{"formula": "cubic PZO", "sg": "Pm-3m", "xc": "AM05", "calculated band gap [eV]": 2.24}
{"formula": "ordered V₅Ge₁.₅Si₁.₅", "sg": "P-62m", "xc": "r2SCAN", "calculated band gap [eV]": 0.00}
{"formula": "NiO", "sg": "R-3m", "xc": "PBE", "remark": "doubtful", "calculated band gap [eV]": 0.91, "experiment": "band gap 4.0 eV (powder, O K-edge x-ray emission and absorption)"}
{"formula": "TlAgTe", "sg": "Pnma", "case": "biaxially strained by +1.6% in the (001) plane, cell otherwise fixed", "xc": "HSE06@PBE", "calculated band gap [eV]": 1.18}
{"formula": "Ir₃AgPt", "sg": "R3m", "case": "in the PtAgCu₃ lattice", "xc": "PBE", "calculated band gap [eV]": 0.00}
{"formula": "Sc5InN6", "sg": "Cmmm", "case": "-1% biaxial strain in the (100) plane", "xc": "AM05", "calculated band gap [eV]": 0.24}
{"formula": "MgPb₂S₂Se", "sg": "P-3m1", "xc": "PBEsol", "calculated band gap [eV]": 0.22}
{"formula": "Nb₂SrPb₃O₉", "sg": "P-3m1", "xc": "PBE0@PBE", "calculated band gap [eV]": 4.80}
{"formula": "GaBAs2", "sg": "R3m", "xc": "HSE06", "calculated band gap [eV]": 1.03}
{"formula": "Ir₅Pt₃Si₈", "sg": "Cm", "case": "in the Pt₃Ni₅Si₈ lattice", "xc": "LDA", "calculated band gap [eV]": 0.00}
{"formula": "indium monosulfide", "case": "ultrathin sheet, uniaxially strained by -1.2% along a shortest lattice vector", "xc": "AM05", "calculated band gap [eV]": 1.97}
{"formula": "Cu₆TaTi", "sg": "Pmm2", "case": "under +3.6% shear between [100] and [001]", "xc": "revTPSS", "calculated band gap [eV]": 0.00}
{"formula": "Sc₂Ge₂S₅", "case": "ultrathin sheet", "xc": "r2SCAN", "calculated band gap [eV]": 1.24}
{"formula": "CsCl-type CaTl", "sg": "Pm-3m", "case": "+1.12% shear strain between [001] and [110]", "xc": "LDA", "calculated band gap [eV]": 0.00}
{"formula": "Ga₂InLuO₆", "sg": "P-3m1", "xc": "PBEsol", "remark": "doubtful", "calculated band gap [eV]": 1.91}
{"formula": "ordered SnS₀.₅Se₁.₅", "sg": "P-3m1", "case": "uniaxial [1-100] strain of -1%", "xc": "HSE06@PBE", "calculated band gap [eV]": 1.05}
{"formula": "ZrHf₂O₆", "sg": "P-3m1", "xc": "GW (G₀W₀@PBE)", "calculated band gap [eV]": 5.12}
{"formula": "AlCuIr", "sg": "Pmmm", "xc": "r2SCAN", "calculated band gap [eV]": 0.00}
{"formula": "SnCdO₂", "sg": "P4mm", "case": "P = 4.5 GPa", "xc": "TASK", "calculated band gap [eV]": 0.84}
{"formula": "Pb2ZrSnO6", "sg": "P4/mmm", "xc": "mBJ", "calculated band gap [eV]": 3.51}
{"formula": "disodium oxide", "sg": "Pnma", "case": "uniaxial [100] strain of +3%", "xc": "r2SCAN", "calculated band gap [eV]": 2.64}
{"formula": "NbW3S7Se", "sg": "Cm", "xc": "PBE+D3(BJ)", "calculated band gap [eV]": 0.00}
{"formula": "Zr₂PbBaO₆", "sg": "P4/mmm", "case": "uniaxial [110] strain of -1.5%", "xc": "PBEsol", "calculated band gap [eV]": 3.22}
{"formula": "yttrium trifluoride", "sg": "R-3c", "xc": "r2SCAN", "calculated band gap [eV]": 8.04}
{"formula": "ordered PbSe₀.₅Te₀.₅", "sg": "P3m1", "xc": "PBE0", "calculated band gap [eV]": 2.15, "experiment": "PbSe0.5Te0.5 (alloy, Fm-3m): band gap 0.3 eV (300 K, optical gap)"}
{"formula": "TiZr₂HfO₈", "sg": "C222", "case": "(001) in-plane biaxial strain of +1%", "xc": "HSE06", "calculated band gap [eV]": 4.59}
{"formula": "PdPtFe₂", "sg": "Pmm2", "case": "antiferromagnetic order between adjacent (010) planes", "xc": "r2SCAN", "calculated band gap [eV]": 0.00}
{"formula": "AlGa₂In₂As₅", "sg": "Cm", "case": "uniaxial [001] strain of +1.5%", "xc": "r2SCAN", "calculated band gap [eV]": 0.60}
{"formula": "Co₃MgO₄", "sg": "P3m1", "xc": "BLYP", "remark": "not the ground state; doubtful: the gap is so narrow that the bands may be crossed or inverted", "calculated band gap [eV]": 0.13}
{"formula": "orthorhombic perovskite rubidium niobate", "xc": "PW91", "calculated band gap [eV]": 2.21}
{"formula": "ilmenite-type MgGeO3", "sg": "R-3", "xc": "HSE06@PBE", "calculated band gap [eV]": 6.07, "experiment": "MgGeO3 (Pbca): optical gap 5.68 eV (polycrystal, 295 K, diffuse reflectance)"}
{"formula": "GaIn₃P₃Sb", "sg": "Pm", "case": "uniaxial [010] strain of +0.5%", "xc": "PBE", "calculated band gap [eV]": 0.00}